Q: What does PET-OMAD-S (machine-learned potential) give for RbPt2Se3 (space group R-3m)?
A: The volume is 26.6 Å³ per atom.

Task: estimate the DFT-r2SCAN result for trigonal YLiSe₂ (space group P3m1, trigonal).
Answer: hole mass (harmonic mean over directions) 0.502 m_e

Task: estimate the DFT-PBEsol result for orthorhombic WP₂ (+2.25% [010]/[100] shear strain).
Answer: electron-phonon coupling constant λ 0.202 and electrons' mean free path at 300 K 15.77 nm

Task: estimate the DFT-r2SCAN result for hexagonal Ti₃Si₅ (space group P-62m, hexagonal).
Answer: formation energy -0.42 eV per atom

Q: What does r²SCAN+D3(BJ) give for SrAu4P2 (space group R-3m)?
A: The formation energy is -0.31 eV per atom.

Task: estimate the DFT-HSE06 result for LaFeF6 (space group Fm-3m) (+1.6% biaxial strain in the (110) plane).
Answer: magnetic moment 0.62 μB per atom

Task: estimate the PET-OMAD-S (machine-learned potential) result for tetragonal BiLiCa (space group I4/mmm, tetragonal).
Answer: elastic constant C44 12.87 GPa, Poisson's ratio (Hill average) 0.258, longitudinal speed of sound in a polycrystal 3.232 km/s, transverse speed of sound in a polycrystal 1.847 km/s and elastic Debye temperature 204.2 K

Q: What does PBEsol+SOC give for hexagonal Ag₅Ca (space group P6/mmm, hexagonal)?
A: The formation energy is -0.16 eV per atom.

Q: What does DFT-r2SCAN give for WMoRu5Cu (space group Amm2)?
A: The electron-phonon coupling constant λ is 0.380 and the electrons' mean free path at 300 K is 5.309 nm.

Task: estimate the DFT-PBEsol result for monoclinic Cd₄S₃Te (space group Cm, monoclinic) ([100] axis strained by -1.5%, remaining dimensions unchanged).
Answer: lowest optical phonon at the zone centre (negative if imaginary) 26.92 cm⁻¹

Task: estimate the DFT (LDA) result for calcite CaCO₃ (space group R-3c, rhombohedral) (2.5 GPa).
Answer: theoretical band gap 5.02 eV

Task: estimate the DFT-r2SCAN result for tetragonal CuLuOS (space group P4/nmm, tetragonal) (5 GPa).
Answer: lattice constant a 3.702 Å, lattice constant c 8.126 Å, density 8.546 g/cm³, mean distance to the nearest neighbour 2.263 Å and mean distance from the Lu site to its 4 nearest neighbours 2.162 Å

Q: What does DFT-HSE06 give for orthorhombic TaHf₃N₄ (space group Pmm2, orthorhombic) (uniaxial strain ∥ [100]: +1.5%)?
A: The theoretical band gap is 0.00 eV.

Q: What does DFT-PBEsol give for orthorhombic NiSc₂As (space group Amm2, orthorhombic) (-3% (001) biaxial strain, out-of-plane dimension fixed) (remark: without LO-TO splitting)?
A: The highest zone-center phonon is 302 cm⁻¹.

Q: What does r²SCAN+rVV10 give for Cs2KAg3C6 (space group C2/m)?
A: The hole mass (harmonic mean over directions) is 0.996 m_e.

Task: estimate the SCAN+rVV10 result for monoclinic Au₂Te₂Se (space group C2/m, monoclinic).
Answer: volume 22.8 Å³ per atom

Task: estimate the r²SCAN+D3(BJ) result for monoclinic Pt₂NbTaS₆Se₂ (space group Cm, monoclinic) (-4.5% (001) biaxial strain, out-of-plane dimension fixed).
Answer: lowest optical phonon at the zone centre (negative if imaginary) 73.73 cm⁻¹

Q: What does DFT-PBEsol give for Ti4WIr3 (space group I4/mmm)?
A: The formation energy is -0.73 eV per atom.

Task: estimate the optPBE-vdW result for ZnO2 (space group Pa-3).
Answer: volume 10.2 Å³ per atom

Q: What does SCAN+rVV10 give for hexagonal GaAl₃Ag₆Sr₂ (space group P-6m2, hexagonal)?
A: The volume is 20.1 Å³ per atom.

Q: What does optB88-vdW give for FeB-type MnB (space group Pnma, orthorhombic) ((100) plane strained biaxially by +2%)?
A: The magnetic moment is 0.93 μB per atom.
Experimentally, unstrained MnB (Pnma) has a saturation moment per atom of 0.9153 μB (polycrystal, 96.2% dense, 5 K, SQUID magnetometry).

Task: estimate the DFT-PBEsol result for TaVN2 (space group P31m).
Answer: theoretical band gap 0.00 eV

Q: What does DFT-PBEsol give for monoclinic Cu₂Pd (space group C2/m, monoclinic) (uniaxial strain ∥ [100]: +2.4%)?
A: The lowest optical phonon at the zone centre (negative if imaginary) is 109.6 cm⁻¹.

Task: estimate the rVV10 result for PbCl4 (space group I-42m).
Answer: volume 29.7 Å³ per atom
When PbCl4 (C2/c) is measured, the volume is 30.40 Å³/atom (150 K, diffraction).

Task: estimate the LAK result for tetragonal GaRh₂Ti (space group I4/mmm, tetragonal).
Answer: theoretical band gap 0.00 eV

Q: What does PBEsol+SOC give for InCo₂Cr Heusler alloy (using the TiCo₂In cell parameters)?
A: The magnetic moment is 0.80 μB per atom.
As measured, unstrained InCo2Cr (Fm-3m) has a saturation moment per atom of 0.295 μB (at 4.2 or 5 K).

Task: estimate the DFT-PBEsol result for rhombohedral Zn₄MgSe₃Te₂ (space group R3m, rhombohedral) (+2% (0001) biaxial strain, out-of-plane dimension fixed).
Answer: lowest optical phonon at the zone centre (negative if imaginary) 27.80 cm⁻¹

Task: estimate the DFT-PBEsol result for orthorhombic TiAgCuFr₂Se₄ (space group C222, orthorhombic).
Answer: lowest optical phonon at the zone centre (negative if imaginary) 24.84 cm⁻¹, mean electronic relative permittivity 6.176 and long-wavelength refractive index (mean over directions) 2.485

Q: What does DFT-PBEsol give for tetragonal PdCo₂Mn (space group P4mm, tetragonal)?
A: The volume is 12.3 Å³ per atom.

Task: estimate the rSCAN result for trigonal AlSiP (space group P3m1, trigonal) (-4.5% (0001) biaxial strain, out-of-plane dimension fixed).
Answer: theoretical smallest direct gap 2.385 eV

Task: estimate the r²SCAN+D4 result for rhombohedral Al₅In₂Sb₄As₃ (space group R3m, rhombohedral) (2 GPa).
Answer: theoretical band gap 0.92 eV

Q: What does DFT-r2SCAN give for monoclinic BaAuNaTeSe (space group P2, monoclinic) ([010] axis strained by -2.4%, remaining dimensions unchanged)?
A: The lowest optical phonon at the zone centre (negative if imaginary) is 37.42 cm⁻¹, the mean electronic relative permittivity is 5.492 and the long-wavelength refractive index (mean over directions) is 2.344.